{"formula": "La11V12O36", "sg": "P1", "xc": "r²SCAN+U", "remark": "not an altermagnet", "spin polarisation of a current along its best direction [%]": 0.00, "largest altermagnetic splitting [eV]": 0.00, "mean altermagnetic splitting [eV]": 0.000}
{"formula": "low-temperature orthorhombic La2NiO4", "lab value": "ordered moment 1.7 μB (for Ni, roughly, by neutron diffraction)", "xc": "r²SCAN+U", "largest atomic moment [μB]": 1.61, "magnetisation [T]": 0.00, "lead of parallel spins over the best other order [meV per magnetic atom]": -120}
{"formula": "CaB2C6 (0001) surface", "sg": "P6/mmm", "xc": "r2SCAN", "work function [eV]": 2.5}
{"formula": "potassium thiocyanate (KSCN)", "sg": "Pbcm", "lab value": "formation enthalpy -200.2 kJ/mol (298 K)", "xc": "r2SCAN", "formation energy [eV/atom]": -0.5}
{"formula": "SrAg2SiS4", "sg": "I222", "xc": "r²SCAN+rVV10", "bulk modulus [GPa]": 56}
{"formula": "Cu2MgSiSe2S2", "sg": "C2", "xc": "DD-r²SCANH with spin-orbit coupling", "calculated band gap [eV]": 2.8}
{"formula": "HgZn2Te3", "sg": "Cc", "xc": "r²SCAN+rVV10", "formation energy [eV/atom]": -0.4}
{"formula": "MoBr2Cl2", "sg": "Immm", "xc": "r²SCAN+D4", "calculated band gap [eV]": 0.0}